Computed values

When ordered TlBr0.25Cl0.75 [Pmmm] is calculated with r²SCAN+rVV10, the ΔEf is -1.1 eV atom⁻¹.

When LiMo2O4 [Imma] is calculated with r²SCAN+U, the ΔEf is -2.0 eV atom⁻¹.

When CoVO2(OH)2 [P21] is calculated with r²SCAN+rVV10, the ΔEf is -1.7 eV atom⁻¹.

We ran r²SCAN on SrEuNb2O6 [Cmmm] and found that its ΔEf is -3.1 eV atom⁻¹.

We ran r²SCAN on BaCoS2 [I-42d] and found that its ΔEf is -1.4 eV atom⁻¹.

When Ti2Ta [P-3m1] is calculated with GGA-PBE, the ΔEf is 0.1 eV atom⁻¹.

We ran GGA-PBE on EuHfO3 [R-3c] and found that its ΔEf is -3.3 eV atom⁻¹.

We ran r²SCAN+U on Na2WTcO6 [C2/m] and found that its ΔEf is -2.1 eV atom⁻¹.

When Ti2Cl [P-3m1] is calculated with rev-vdW-DF2, the ΔEf is -0.8 eV atom⁻¹.

We ran GGA-PBE on orthorhombic beryllium silicon nitride [Pna21] and found that its ΔEf is -1.2 eV atom⁻¹.

We ran r²SCAN on SmZn2Al2 [I4/mmm] and found that its ΔEf is -0.5 eV atom⁻¹.

In experiments on Sr2CoMoO6 (I4/m), the formation enthalpy is -2423 kJ/mol, or -2.511 eV/atom (powder, 298.15 K, drop solution calorimetry). We ran r²SCAN+U on Sr2CoMoO6 [P21/c] and found that its ΔEf is -2.5 eV atom⁻¹.